Crystal; Symmetry; Case; Method; Remark; Highest optical phonon frequency at Γ [cm^-1]; measured
ordered InTe0.5Se0.5; P3m1; -; rev-vdW-DF2; without LO-TO splitting; 203; -
NiPtSi; F-43m; -; PET-OMat-S (machine-learned potential); without LO-TO splitting; 263; -
SnGeSi2O8; Pmmm; -; DFT-PBEsol; without LO-TO splitting; 913; -
rhombohedral TiBaO3; -; ε_[0001] = -2%, uniaxial; DFT-PBE; without LO-TO splitting; 517; unstrained TiBaO3 (R3m): highest zone-centre phonon 522 cm⁻¹ (single crystal, Raman scattering)
1T-SnSe2; -; +2.4% isotropic strain within the (0001) plane; revPBE+D3(BJ); without LO-TO splitting; 232; -
ordered Si0.5Ge0.25Sn0.25; P3m1; -1% isotropic strain within the (0001) plane; DFT-PBE; without LO-TO splitting; 373; -
Sn2PbBaO6; Cm; -; DFT-PBEsol; "doubtful: it relaxed to a cell whose proportions differ from the given one's by over 8%; without LO-TO splitting"; 690; -
B1 LiCl; -; ε_[111] = -1%, uniaxial; PET-MAD-S 1.6 (machine-learned potential); without LO-TO splitting; 194; LiCl (Fm-3m): highest zone-centre phonon 201 cm⁻¹ (film, far-infrared transmission)
CdI2; -; freestanding sheet; PBEsol+D3(BJ)+SOC; without LO-TO splitting; 177; -
CuNaH2Te2; Pccm; -; WC; without LO-TO splitting; 1827; -
BeZrSi; P63/mmc; -; PET-MAD-S 1.6 (machine-learned potential); without LO-TO splitting; 692; -
HfSSe; -; freestanding sheet, in-plane strain: +0.5%, biaxial; DFT (LDA); without LO-TO splitting; 311; -
BiCdBaF; P4/nmm; ε_[001] = -2%, uniaxial; DFT-r2SCAN; without LO-TO splitting; 213; -
MgTe; P63mc; -; PET-MAD-S 1.6 (machine-learned potential); without LO-TO splitting; 292; -
SnCe2O6; P-3m1; -; BLYP+U; without LO-TO splitting; 489; -
GaInNAs; R3m; -; SevenNet-0 (machine-learned potential); without LO-TO splitting; 413; -
Ag2SrSi2; I4/mmm; -; PET-OMAD-S (machine-learned potential); without LO-TO splitting; 410; -
defect chalcopyrite In2ZnTe4; -; -; DFT-PBEsol; without LO-TO splitting; 184; highest zone-centre phonon 171 cm⁻¹ (far-infrared reflectivity)
Sc2Ge2Te5; P-3m1; -; rVV10; without LO-TO splitting; 227; -
VOCl; Pmmn; (001) in-plane biaxial strain of +2.25%, no out-of-plane cell relaxation; rVV10; without LO-TO splitting; 520; -
ZnBe5O6; Cm; -; MACE-MPA-0 (machine-learned potential); without LO-TO splitting; 893; -
Cd5MgSe3Te3; P3m1; -; PET-OMAD-S (machine-learned potential); without LO-TO splitting; 271; -
CaSbCl; Fmmm; -; DFT (LDA); without LO-TO splitting; 272; -
YScSi2O7; C2; in the ScInSi2O7 lattice; DFT-r2SCAN; without LO-TO splitting; 1090; -